[HSE03] LiMgAs (space group F-43m), at 20 GPa: calculated smallest direct gap = 3.885 eV
[GW (G₀W₀@PBE)] tetragonal rutile tin dioxide, pressure: 6 GPa: calculated smallest direct gap = 2.808 eV [experiment: SnO2 (rutile, P42/mnm) at ambient pressure: band gap = 3.8 eV (powder, UV-vis-NIR diffuse reflectance)]